According to PBE, tetragonal Al4In4PrV4 (I4/mmm) has a formation energy per atom of -0.04 eV per atom.
At the PET-OMat-S (machine-learned potential) level, Cr3Re (P4/mmm) shows a formation energy per atom of 0.03 eV per atom.
At the PBEsol level, sederholmite (nickel monoselenide) shows a formation energy per atom of -0.29 eV per atom. Experiment gives NiSe (phase not stated) a formation enthalpy of -14.1 kcal/mol, or -0.306 eV/atom (298 K).
At the PBE level, L11 CoPt (FM spin arrangement) (remark: doubtful: it includes the strain energy of another functional's geometry) shows a formation energy per atom of -0.01 eV per atom. When CoPt (P4/mmm) is measured, the formation enthalpy is -25 kJ/mol, or -0.13 eV/atom (thermochemical compilation).